Simulation summary

GGA-PBE predicts that In₄PAs₂Sb (R3m, rhombohedral) ((0001)-plane biaxial strain: -1.5%) has a strain-induced change in total energy of 4.378 meV/atom and a mean in-plane stress (negative in compression) of -1.562 GPa.

GGA-PBEsol gives Mn2NiCuSb2 (R3m) (+0.8% uniaxial strain along [0001]) an average DOS within approximately ±0.2 eV of the Fermi level of 0.391 states/eV per atom, a degree of spin polarisation around EF of -3.90 %, a largest atomic spin magnetic moment of 3.858 Bohr magnetons, a strain-induced change in total energy of 0.402 meV/atom and a uniaxial stress (tension positive) of 1.040 GPa.

MACE-MPA-0 (machine-learned potential) predicts that PdRuSi₂ (P2₁/m, monoclinic) ((001)-plane biaxial strain: +1%) has an average volume per atom of 14.4 Å³ per atom.

PET-OMat-S (machine-learned potential) gives MoCoCuAl6 (I4mm) a formation energy per atom of -0.05 eV atom⁻¹.

GGA-PBEsol gives In2GaAlSb4 (R3m) (+1% biaxial strain in the (0001) plane) a strain-induced change in total energy of 1.909 meV/atom and a mean in-plane stress (negative in compression) of 0.945 GPa.

r2SCAN+rVV10 predicts that Sr₂FeNbO₆ (P4/mmm, tetragonal) has an average DOS within approximately ±0.2 eV of the Fermi level of 0.138 states/eV per atom, a degree of spin polarisation around EF of -47.74 % and a largest atomic spin magnetic moment of 4.015 Bohr magnetons.

r²SCAN gives TaW₆N₇ (R-3, rhombohedral) (remark: doubtful: the average over energy may be far from the value at the Fermi level itself, and can even change the other way) an average DOS within approximately ±0.4 eV of the Fermi level of 0.370 states/eV per atom.

rSCAN gives Nb3WS8 (Cmmm) (at 6 GPa) an average DOS within approximately ±0.4 eV of the Fermi level of 0.535 states/eV per atom.

PET-MAD-S 1.6 (machine-learned potential) gives Pt₃PdGeSi₃ (Pm, monoclinic) (+1% biaxial (010) strain at constant perpendicular cell length) a strain-induced change in total energy of 3.258 meV/atom and a mean in-plane stress (negative in compression) of 3.312 GPa.

GGA-PBEsol predicts that KNaAgI₃ (Pmm2, orthorhombic) (remark: doubtful) has a reciprocal of the direction-averaged inverse hole effective mass of 1.173 m_0.

Experiment gives ZrGa3 (I4/mmm) a = 3.971, c = 8.729 Å (diffraction). GGA-PBEsol predicts that ZrGa₃ (I4/mmm, tetragonal) has a volumetric mass density of 7.398 g/cm^3, an avg. NN distance rNN of 2.731 Å, a length of lattice vector a of 3.863 Å, a length of lattice vector c of 9.039 Å and a Zr-site bond length averaged over the 12 nearest neighbours of 2.892 Å.

In experiments on AlTaO4 (Pbcn), a = 4.473, b = 11.308, c = 4.775 Å (diffraction, on the paper's own axes). In experiments on unstrained AlTaO4 (alumotantite, Pbcn), the density is 7.47 g/cm³. GGA-PBE gives alumotantite (AlTaO₄) ((100)-plane biaxial strain: -3%) a length of lattice vector a of 4.637 Å, a lattice parameter b of 11.05 Å, a length of lattice vector c of 4.661 Å, a volumetric mass density of 7.562 g/cm^3, an avg. NN distance rNN of 1.877 Å and a shortest Al–X distance (X in the first shell) of 1.861 Å.

PBE+SOC gives a free-standing 2D crystal of MoReS₂Se₂ an average DOS within approximately ±0.2 eV of the Fermi level of 0.515 states/eV per atom.

In experiments on unstrained TiO2 (rutile, P42/mnm), the highest zone-centre phonon is 826 cm⁻¹ (single crystal, B2g mode). revPBE gives rutile TiO2 (P42/mnm) (+0.5% biaxial strain in the (001) plane) (remark: without LO-TO splitting) a highest-frequency Γ mode without LO–TO splitting of 747 cm^-1.

PET-MAD-S 1.6 (machine-learned potential) predicts that orthorhombic RuB₂ (remark: without LO-TO splitting) has a highest-frequency Γ mode without LO–TO splitting of 802 cm^-1.

WC predicts that ZrSbS₂ (Pmm2, orthorhombic) (remark: doubtful: it includes the strain energy of another functional's geometry) has a formation energy per atom of -0.82 eV atom⁻¹.

MACE-MPA-0 (machine-learned potential) predicts that TaCo₃ (R-3m, rhombohedral) (+4.5% strain along the [0001] axis, no transverse cell relaxation) has a strain-induced change in total energy of 26.53 meV/atom and a uniaxial stress (tension positive) of 14.58 GPa.

GGA-PBEsol gives LiOsO3 (R-3c) (+1.5% biaxial strain in the (0001) plane) an average volume per atom of 9.9 Å³ per atom.

r2SCAN+D4 predicts that CuHFCl (R3m) (+1% biaxial strain in the (0001) plane) has an average volume per atom of 17.2 Å³ per atom.

GGA-PBE gives ordered Sc₀.₃₇₅Al₀.₆₂₅N (Pm, monoclinic) a computed VBM–CBM gap of 3.27 eV.

PBE+D3 predicts that AlZn (P-6m2, hexagonal) has a formation energy per atom of 0.03 eV atom⁻¹.

PET-OMat-S (machine-learned potential) gives ordered Sn₀.₂₅Si₀.₇₅ (P-4m2, tetragonal) (uniaxially strained by +1.5% along [110]) a lowest optical phonon frequency at Γ (imaginary shown as negative) of 98.76 cm^-1.

r²SCAN gives Cs2TaCl6 (Fm-3m) a bulk modulus K of 13 GPa.

optB88-vdW gives WVC₂ (Pmm2, orthorhombic) ((001)-plane biaxial strain: +1%) an average DOS within approximately ±0.2 eV of the Fermi level of 0.763 states/eV per atom, a mean magnitude of the group velocity on the Fermi surface of 2.904 10⁵ m/s, a strain-induced change in total energy of 4.212 meV/atom and a mean in-plane stress (negative in compression) of 6.816 GPa.

GGA-PBE predicts that TiSiO₄ (F-43m, cubic) has a formation energy per atom of -2.91 eV atom⁻¹.

rSCAN gives a sheet of SnGeO4 (+0.8% uniaxial strain along a shortest lattice vector) a VBM depth below vacuum of 8.88 eV.

GGA-PBE gives Cd2TeSe (Cm) (-3% uniaxial strain along [010]) an average volume per atom of 32.3 Å³ per atom.

GGA-PBEsol predicts that Co₅Ni (P2/m, monoclinic) ((001)-plane biaxial strain: -1.5%) has a magnetic moment of 1.44 μB/atom.

GGA-PBEsol predicts that LiInSe₂ (Pna2₁, orthorhombic) ((010)-plane biaxial strain: -1%) has an average electron effective mass of 0.21 m_0.

As measured, unstrained RbNbO3 (Amm2) has a static permittivity of 76 (powder, 200 K, dielectric measurement). GGA-PBEsol gives orthorhombic perovskite RbNbO₃ (-4.5% biaxial (001) strain at constant perpendicular cell length) a static dielectric constant κ of 25.7.

r²SCAN predicts that Ca₄CCl₄ (I4/mmm, tetragonal) has a formation energy per atom of -1.77 eV atom⁻¹.

MS2 gives TaVSe₅ (P2/m, monoclinic) an average DOS within approximately ±0.4 eV of the Fermi level of 0.584 states/eV per atom, a degree of spin polarisation around EF of 34.86 % and a largest atomic spin magnetic moment of 1.361 Bohr magnetons.